First-principles data

With HSE06 hybrid DFT, we obtain for double perovskite lanthanum magnesium titanate a calculated least direct gap of 4.94 eV.
With HSE06 hybrid DFT, we obtain for CsSnF3 [Pm-3m] a calculated least direct gap of 2.20 eV.
Calculations on cadmium germanium nitride [I-42d, No. 122] with r2SCAN meta-GGA yield a calculated least direct gap of 1.15 eV.
Calculations on MgHgSe2 [I-42d, No. 122] with HSE06 hybrid DFT yield a calculated least direct gap of 1.69 eV.
With r2SCAN meta-GGA, we obtain for Cs3Nb(O2)4 [I-42m, No. 121] a calculated least direct gap of 3.54 eV.
Calculations on RbAcSn2O6 [Cm, No. 8] with r2SCAN meta-GGA yield a calculated least direct gap of 1.94 eV.
Calculations on rubidium lead fluoride [R3c, No. 161] with HSE06 hybrid DFT yield a calculated least direct gap of 5.64 eV.
Calculations on CsBr2F [P4/nmm, No. 129] with HSE06 hybrid DFT yield a calculated least direct gap of 3.17 eV.
With HSE06 hybrid DFT, we obtain for CsNbB2O6 [Cm] a calculated least direct gap of 5.31 eV and a calculated band gap with spin-orbit coupling of 4.81 eV.
Calculations on lithium hexafluorotantalate [R-3, No. 148] with r2SCAN meta-GGA yield a calculated least direct gap of 7.17 eV.
With HSE06 hybrid DFT, we obtain for Pb2SnCl6 [P-62m, No. 189] a calculated least direct gap of 3.00 eV.
Calculations on alpha-germanium monoselenide [Pnma, No. 62] with HSE06 hybrid DFT yield a calculated least direct gap of 1.28 eV. Experiment gives it a smallest direct gap of 1.15 eV (single crystal, room-temperature absorption).
With HSE06 hybrid DFT, we obtain for NbSe2Br2 [C2/m, No. 12] a calculated least direct gap of 1.59 eV.
Calculations on IrTeI [C2/m, No. 12] with HSE06 hybrid DFT yield a calculated least direct gap of 1.34 eV.
With HSE06 hybrid DFT, we obtain for Rb2SbCl2F3 [Cmc21, No. 36] a calculated least direct gap of 5.48 eV.
Calculations on AgZnF3 [Pm-3m] with HSE06 hybrid DFT yield a calculated least direct gap of 4.53 eV and a density of 5.85 g/cm³.
With HSE06 hybrid DFT, we obtain for LiIr(SO4)2 [C2/m, No. 12] a calculated least direct gap of 3.66 eV and a calculated band gap with spin-orbit coupling of 3.62 eV.
With HSE06 hybrid DFT, we obtain for AgBiHgBr6 [R3, No. 146] a calculated least direct gap of 3.21 eV.
Calculations on InCrBr3 [C2/c, No. 15] with HSE06 hybrid DFT yield a calculated least direct gap of 2.81 eV.
Calculations on RbAlSiTe4 [C2/c, No. 15] with r2SCAN+rVV10 yield a calculated least direct gap of 1.23 eV.
Calculations on AlTaO4 [P21/c] with r2SCAN meta-GGA yield a calculated least direct gap of 2.93 eV.
Calculations on NaBaSb [P63/mmc, No. 194] with HSE06 hybrid DFT yield a calculated least direct gap of 1.18 eV.
Calculations on PbBrF [Pnma] with HSE06 hybrid DFT yield a calculated least direct gap of 4.56 eV.
Calculations on RbCuF6 [R-3, No. 148] with HSE06 hybrid DFT yield a calculated least direct gap of 2.88 eV.
Calculations on selenium(IV) oxide [Pmc21, No. 26] with HSE06 hybrid DFT yield a calculated least direct gap of 4.92 eV.
Calculations on CsHgCl3 [I4/mcm] with HSE06 hybrid DFT yield a calculated least direct gap of 1.48 eV.
With r2SCAN meta-GGA, we obtain for 2H delafossite copper(I) aluminate a calculated least direct gap of 2.82 eV.
With HSE06 hybrid DFT, we obtain for pirquitasite (silver zinc tin sulfide) [I-4, No. 82] a calculated least direct gap of 1.64 eV.
With HSE06 hybrid DFT, we obtain for CsRbLi2O2 [Immm, No. 71] a calculated least direct gap of 2.51 eV.
Calculations on KLaSe2 [R-3m, No. 166] with r2SCAN+rVV10 yield a calculated least direct gap of 2.92 eV.
With HSE06 hybrid DFT, we obtain for NaVWO6 [P1, No. 1] a calculated least direct gap of 3.12 eV.
With HSE06 hybrid DFT, we obtain for monoclinic Berthollet's salt [P21/m, No. 11] a calculated least direct gap of 7.14 eV. Experimentally, it has a band gap of 8.0 eV (reflection and photoemission yield spectra).